Computed values

HgTe in P3221
functional: GGA-PBE
volume: 33.8 A^3/atom
observed: HgTe (F-43m): volume = 34.01 Å³/atom (diffraction)

SrC2N2Se2 in C2/c
functional: GGA-PBEsol
volume: 20.1 A^3/atom

Co6FeMn in P4/mmm, -2.4% axial strain in the [110] direction
functional: DFT-LDA
volume: 9.6 A^3/atom

Heusler SnMnNi2, biaxially strained by -0.8% in the (111) plane
functional: DFT-LDA
volume: 12.7 A^3/atom
observed: unstrained SnMnNi2 (Fm-3m): volume = 13.85 Å³/atom (diffraction)

ScYLa2O6 in Pm
functional: GGA-PBE
volume: 16.8 A^3/atom

purple gold (AuAl2), +1.6% axial strain in the [001] direction
functional: PBE+D3(BJ)
volume: 18.1 A^3/atom
observed: unstrained AuAl2 (Fm-3m): volume = 18.00 Å³/atom (diffraction)

ScBP2 in P-3m1
functional: MACE-MPA-0 (machine-learned potential)
volume: 15.1 A^3/atom

WSeS (tungsten sulfoselenide) in P-6m2, -2.25% axial strain in the [11-20] direction
functional: PBE+D3(BJ)
volume: 18.3 A^3/atom

Cu2TlSe2 in I4/mmm, +1.2% biaxial strain in the (100) plane
functional: GGA-PBEsol
volume: 20.5 A^3/atom

SnNiCuIn in F-43m
functional: GGA-PBEsol
volume: 17.0 A^3/atom

CdI2-type magnesium iodide in P-3m1, biaxially strained by +0.8% in the (0001) plane
functional: optB88-vdW
volume: 35.6 A^3/atom
observed: unstrained MgI2 (P-3m1): volume = 34.18 Å³/atom (150 K, diffraction)

Ba3N in P6_3/mcm
functional: AM05
volume: 40.3 A^3/atom

NaCl-type indium arsenide
functional: PET-MAD-S 1.6 (machine-learned potential)
volume: 23.0 A^3/atom
observed: InAs (F-43m): volume = 27.79 Å³/atom (diffraction)

CuFeSbAs in P3m1
functional: PET-OMat-S (machine-learned potential)
volume: 16.9 A^3/atom

ordered AlP0.5As0.5 in R3m, -3% axial strain in the [0001] direction
functional: GGA-PBEsol
volume: 21.3 A^3/atom

WSiC2 in P3m1
functional: PET-MAD-S 1.6 (machine-learned potential)
volume: 11.4 A^3/atom

cubic Ag2O in Pn-3m
functional: revPBE
volume: 19.1 A^3/atom
observed: volume = 17.98 Å³/atom (diffraction)

FeCl2 (ferrous chloride) in C2/m
functional: rev-vdW-DF2
remark: not the ground state
volume: 20.6 A^3/atom
observed: FeCl2 (R-3m): volume = 21.91 Å³/atom (diffraction)

NbP (niobium phosphide) in P6_3/mmc
functional: PET-OMAD-S (machine-learned potential)
volume: 15.6 A^3/atom

HfV2WN2 in P4mm
functional: PW91
volume: 11.9 A^3/atom

Cu3Co4 in P3m1
functional: PET-OMat-S (machine-learned potential)
volume: 11.3 A^3/atom

SnWSi in Cm
functional: GGA-PBEsol
volume: 16.3 A^3/atom

AlBN2 in Pmmn
functional: rev-vdW-DF2
volume: 9.5 A^3/atom

MoHfSe5 in I4mm, at 2 GPa
functional: GGA-PBEsol
volume: 37.7 A^3/atom

Al2Hg2Li in P4/nmm
functional: GGA-PBEsol
volume: 21.1 A^3/atom

Ir2GeSi2 in I4/mmm, +0.75% biaxial strain in the (001) plane
functional: r2SCAN meta-GGA
volume: 16.1 A^3/atom

BaBrI in F-43m, at 4 GPa
functional: MACE-MPA-0+D3(BJ) (machine-learned potential)
volume: 37.8 A^3/atom

NiPt2Fe in P4/mmm, at 1.5 GPa
functional: SevenNet-l3i5 (machine-learned potential)
volume: 13.7 A^3/atom

V2ZnCoO7 in C2
functional: PBE+U
volume: 14.0 A^3/atom

MnCrCl6 in R3
functional: rev-vdW-DF2
volume: 22.0 A^3/atom

PbRuSrBaO6 in I-4
functional: MACE-MPA-0 (machine-learned potential)
volume: 15.3 A^3/atom

La2ScAlO6 in R-3, +0.8% biaxial strain in the (0001) plane
functional: GGA-PBE
volume: 12.5 A^3/atom